Computed values

crystal  space group  system  method  remark  result  experimental value
ordered CdSe0.6Te0.4  Imm2  -  DFT (PBEsol)  -  lowest optical phonon frequency at Γ (imaginary shown as negative) 29.90 1/cm  -
Nb7Au  P4/mmm  -  GFN1-xTB (tight binding)  -  cell volume per atom 18 Å³/atom  -
ordered Ti0.2Hf0.8  R-3m  -  MACE-MPA-0 (machine-learned potential)  doubtful: the cell is unstable against strain in DFT  C11 146.7 GPa; C12 93.62 GPa; C13 72.02 GPa; C33 157.5 GPa; C44 12.52 GPa  -
SrZrPbO5  P-1  -  r2SCAN meta-GGA  -  lowest optical phonon frequency at Γ (imaginary shown as negative) -31.54 1/cm; average high-frequency dielectric constant 4.620; polarization-averaged long-wavelength refractive index 2.150  -
SbF3  Cmcm  -  evGW0@PBEsol  -  theoretical band gap E_g 6.2 eV  SbF3 (Ama2): optical gap 4.3 eV (UV-vis-NIR absorption edge)
SrPtZn2Ga  Imm2  -  HSE12+SOC  -  cell volume per atom 21 Å³/atom  -
CsCdSbCl6  P312  -  r2SCAN meta-GGA  -  ρ 2.992 g/cm³; mean NN distance 2.743 Å; cell parameter a 6.909 Å; c lattice constant 7.783 Å; average distance from the Cd site to its 6 nearest neighbors 2.644 Å  -
AgInGa4Te3SSe4  Cm  -  SevenNet-0 (machine-learned potential)  -  transverse sound velocity v_t of the polycrystalline aggregate 1.508 km/s; Debye temperature Θ_D from the average sound velocity 164.8 K  -
Te2Se  P63mc  -  r²SCAN+D3(BJ)  without LO-TO splitting  highest Γ-point phonon frequency 204 1/cm  -
MnPtO4  I41md  -  TASK  -  net spin moment 0.0 μB per atom  -
ZrTaSi  I4/mmm  -  HSE06 hybrid DFT  without LO-TO splitting  highest Γ-point phonon frequency 356 1/cm  -
BaSI  Immm  -  PET-MAD-S 1.6 (machine-learned potential)  without LO-TO splitting  highest Γ-point phonon frequency 493 1/cm  -
NbW4Mo  C2/m  -1.5% uniaxial strain parallel to [010]  DFT (PBEsol)  -  lowest optical phonon frequency at Γ (imaginary shown as negative) 145.2 1/cm  -
Mg6TiO8  Fm-3m  +1.5% uniaxial strain parallel to [001]  SevenNet-0 (machine-learned potential)  -  cell volume per atom 10 Å³/atom  -
Ga5NP4  I-4  at the lattice parameters of Al5NP4  DFT-LDA  -  theoretical band gap E_g 1.3 eV  -
Mo2IrSi3  P4/mmm  -  PET-OMat-S (machine-learned potential)  -  Hill-averaged shear modulus G_H 58.18 GPa; E_Hill 160.1 GPa; C11 273.7 GPa; C12 200.8 GPa; C13 166.3 GPa; C33 317.2 GPa  -
ordered Ga0.5Sc0.5N  C2/m  -  r2SCAN meta-GGA  -  ρ 5.650 g/cm³; mean NN distance 2.141 Å; cell parameter a 16.04 Å; b lattice parameter 3.094 Å; c lattice constant 5.357 Å; conventional unit-cell parameter β 108.9 degrees  -
MgMoN2  P63/mmc  (10-10)-plane biaxial strain: +1.5%  rev-vdW-DF2  -  cell volume per atom 10 Å³/atom  unstrained MgMoN2 (P63/mmc): volume 9.68 Å³/atom (298 K, diffraction)
Ba2ZnSeO6  Fm-3m  (001)-plane biaxial strain: +2.4%  r²SCAN+D3(BJ)  -  strain energy 4.217 meV atom⁻¹; average in-plane stress (tensile positive) 2.130 GPa  -
Hf2Mo  P4/mmm  -  MACE-MPA-0 (machine-learned potential)  -  cell volume per atom 20 Å³/atom  -
GaBrI2  Cm  -  HSE06+D3  -  ρ 4.113 g/cm³; mean NN distance 2.434 Å; cell parameter a 14.22 Å; b lattice parameter 4.100 Å; c lattice constant 6.169 Å; conventional unit-cell parameter β 115.1 degrees  -
CrB-type vanadium monoboride  -  uniaxial strain ∥ [010]: -2.4%, transverse dimensions constant  r2SCAN meta-GGA  -  lowest optical phonon frequency at Γ (imaginary shown as negative) 285.0 1/cm  -
MgGeP2O8  C2/m  uniaxial strain ∥ [001]: +2%, transverse dimensions constant  SevenNet-0+D3(BJ) (machine-learned potential)  -  strain energy 1.594 meV atom⁻¹; applied uniaxial stress (σ > 0 for tension) 2.359 GPa  -
ordered Sc0.5Al0.5N  R3m  at 6 GPa  TASK  -  theoretical minimum direct energy gap 4.264 eV  -